DFT results

When MgBa₂B₆O₁₂ (space group R3̄) is calculated with SevenNet-0 (machine-learned potential), the average volume per atom is 12.0 Å³ per atom. When MgBa2B6O12 (R-3) is measured, the volume is 11.57 Å³/atom (293 K, diffraction). We ran DFT-r2SCAN on Ir₃LaGe₂ (space group P6/mmm) (+3% [11̄00] uniaxial strain) and found that its average volume per atom is 18.0 Å³ per atom. When In3Na5O4 (space group Pmm2) is calculated with DFT-PBE (remark: doubtful), the N(E) within ~0.4 eV of EF is 0.128 states/eV per atom. We ran DFT-PBE on Li4Nb3Mn3Te2O16 (space group Cm) (remark: not the ground state) and found that its total magnetic moment per atom is 0.50 μB per atom. When ReVMo₂S₈ (space group Pmm2) (+3% biaxial strain parallel to (010), zero out-of-plane strain) is calculated with PBE+D3(BJ), the calculated electronic band gap is 0.00 eV. When AlIn₂BC₂ (space group P6̄m2) (at p = 2 GPa) is calculated with DFT-PBEsol, the length of lattice vector a is 3.135 angstrom, the unit-cell edge length c is 9.774 angstrom, the crystallographic density Dx is 5.819 g cm⁻³, the ⟨dNN⟩ is 2.199 angstrom and the average nearest-neighbor distance at the 18-coordinate In site is 3.072 angstrom. We ran DFT-PBEsol on Zr₂SrBaO₆ (space group Amm2) (+1% biaxial strain parallel to (001), zero out-of-plane strain) and found that its E(ε) − E(0) is 3.049 meV atom⁻¹ and its avg. in-plane stress (+ = tension) is 3.646 GPa. We ran DFT-r2SCAN on Al₃TaLaCa₃O₁₂ (space group Amm2) (constrained to the Sr₃LaTaAl₃O₁₂ lattice) and found that its N(E) within ~0.4 eV of EF is 0.244 states/eV per atom. We ran WC on a sheet of HfVS₂Se₂ and found that its total magnetic moment per atom is 0.18 μB per atom. When Ge5Si3 (space group P3m1) (+1% biaxial strain in the (0001) plane) is calculated with GFN1-xTB (tight binding), the E(ε) − E(0) is 2.227 meV atom⁻¹ and the avg. in-plane stress (+ = tension) is 1.504 GPa. When ZrFe6Al6 (space group Immm) is calculated with DFT-PBE, the total magnetic moment per atom is 0.76 μB per atom. When Y4HfZrO10 (space group Amm2) (+2.25% biaxial strain in the (100) plane, other dimensions held) is calculated with DFT-PBE, the calculated electronic band gap is 4.17 eV. We ran DFT-HSE06 on AlInScN₃ (space group P3m1) (-3% [11̄00] uniaxial strain) and found that its calculated direct band gap is 3.370 eV. When chalcopyrite magnesium silicon arsenide is calculated with DFT-r2SCAN, the average volume per atom is 23.4 Å³ per atom. When zinc-blende AlAs (space group F-43m) (-2% biaxial strain in the (001) plane) is calculated with GW (G0W0 from LDA), the calculated electronic band gap is 1.78 eV. In the lab, unstrained AlAs (F-43m) shows a band gap of 2.16 eV (298 K). We ran DFT-PBE on SnSiGe2 (space group P3m1) (+1% biaxial strain in the (0001) plane) and found that its average volume per atom is 26.5 Å³ per atom. When Cd₄S₂SeTe (space group R3m) (-1% (0001) biaxial strain) is calculated with DFT-PBEsol, the calculated electronic band gap is 0.00 eV. When cubic gallium monophosphide is calculated with GW (G0W0 from PBE), the calculated electronic band gap is 2.07 eV. Measurements on GaP (F-43m) find a band gap of 2.25 eV (zincblende, indirect). We ran DFT-PBE on RuCoPdSi6 (space group I4mm) and found that its length of lattice vector a is 3.836 angstrom, its unit-cell edge length c is 17.97 angstrom, its crystallographic density Dx is 5.462 g cm⁻³, its ⟨dNN⟩ is 2.383 angstrom, its minimum first-shell distance around Ru is 2.439 angstrom and its distance from Ru to its farthest first-shell neighbor is 2.472 angstrom. We ran DFT-PBE on Al₆Cu₆Lu (space group Immm) (-1.6% (001) biaxial strain) and found that its length of lattice vector a is 4.996 angstrom, its unit-cell parameter b is 8.438 angstrom, its unit-cell edge length c is 8.794 angstrom, its crystallographic density Dx is 6.434 g cm⁻³, its ⟨dNN⟩ is 2.567 angstrom and its minimum first-shell distance around Cu is 2.497 angstrom. We ran DFT-PBEsol on TaInC₂ (space group P6₃mc) and found that its formation energy is 0.53 eV/atom. We ran DFT (LDA) on L12-ordered PtFe₃ and found that its total magnetic moment per atom is 1.89 μB per atom. Experimentally, it has a saturation moment per atom of 2.15 μB. We ran DFT-r2SCAN on YBa2Cu3O7 (space group Pmmm) (+3% uniaxial strain along [100]) and found that its length of lattice vector a is 3.927 angstrom, its unit-cell parameter b is 3.832 angstrom, its unit-cell edge length c is 11.55 angstrom, its crystallographic density Dx is 6.367 g cm⁻³, its ⟨dNN⟩ is 2.087 angstrom and its minimum first-shell distance around Y is 2.395 angstrom. In the lab, YBa2Cu3O7 (Pmmm) shows a = 3.812, b = 3.881, c = 11.63 Å (diffraction, on the paper's own axes). In the lab, unstrained YBa2Cu3O7 (Pmmm) shows a density of 6.38 g/cm³ (theoretical (fully dense) density). We ran DFT-PBE on GaZnCuSb₂ (space group Pmmm) (remark: doubtful) and found that its density of states at the Fermi level is 0.450 states/eV per atom.